HfTa3C2 (space group P-3m1) was studied in HISS, where its elastic constant C33 equals 526.9 GPa, its elastic constant C44 equals 151.6 GPa and its Poisson's ratio ν_H in the Hill approximation equals 0.211. Nickel substituting for germanium in C38-type manganese aluminum germanide (dopant: Ni, 25%) was studied in HSE06, where its electronic density of states near the Fermi level (within about 0.4 eV) equals 0.316 states/eV per atom, its spin polarization ratio near the Fermi energy equals -18.92 %, its net μ_spin per cell equals 14.2 μB and its max. atomic spin moment m_s equals 3.526 μB. Within vdW-DF2, the (1 0 1) surface plane of tetragonal yttrium niobate (space group I4₁/a, #88) (t_film = 14.0 Å) (remark: doubtful: it includes the strain energy of another functional's geometry) is found to have a surface energy per unit area of 1.1 J/m^2. Within N12-SX, a (111)-oriented film of Cs₂MnBr₆ (film thickness ~12 Å, plane indexed on the ordered lattice, Tl replacing the outermost Cs atoms) is found to have a max. atomic spin moment m_s of 2.880 μB. The (11-20) surface plane of Ag₂PdSn (space group P-6m2, #187) (t_film = 4.5 Å) was studied in HSE06 (remark: doubtful: it includes the strain energy of another functional's geometry), where its surface energy per unit area equals 0.6 J/m^2. Measurements on undoped ZrSiO4 (I41/amd) find a band gap of 7.1 eV (estimate from synchrotron-excited luminescence spectra). Within evGW@r2SCAN, ruthenium substituting for zirconium in reidite (zirconium silicate) (space group I4₁/a, #88) (sublattice concentration 1/4) (remark: doubtful) is found to have a calculated width of the largest electronic gap close to E_F of 2.483 eV. The (1 0 0) surface plane of KCaAs (space group P4/nmm, #129) (t_film = 12.7 Å) was studied in r2SCAN, where its calculated E_g equals 1.3 eV. Within PBEsol, a neutral rhodium vacancy in FeRh₄CuGa₂ (space group P4/mmm, #123) (32-atom host supercell) is found to have an electronic density of states near the Fermi level (within about 0.4 eV) of 0.596 states/eV per atom, a spin polarization ratio near the Fermi energy of -13.75 %, a net μ_spin per cell of 17.49 μB and a max. atomic spin moment m_s of 3.204 μB. Tin substituting for antimony (site 3 of 3) in Sr₂Pd₃CuSb₄ (space group P-4m2, #115) (sublattice concentration 1/16) was studied in r2SCAN, where its electronic density of states near the Fermi level (within about 0.4 eV) equals 0.386 states/eV per atom. Within HSE06, the (11-20) surface of TiPo (space group P63/mmc) (9.3 Å film) is found to have a calculated E_g of 0.0 eV. Al substituting for B in SrGa2B2O7 (space group R32) (1 in 8) was studied in HSE06, where its energy of substitution equals 0.6 eV. A neutral calcium antisite on the magnesium site in Ca₂Mg₂CuP₃ (space group P6₃/mmc, #194) (48-atom host supercell) was studied in HSE06 (remark: doubtful), where its calculated width of the largest electronic gap close to E_F equals 1.169 eV.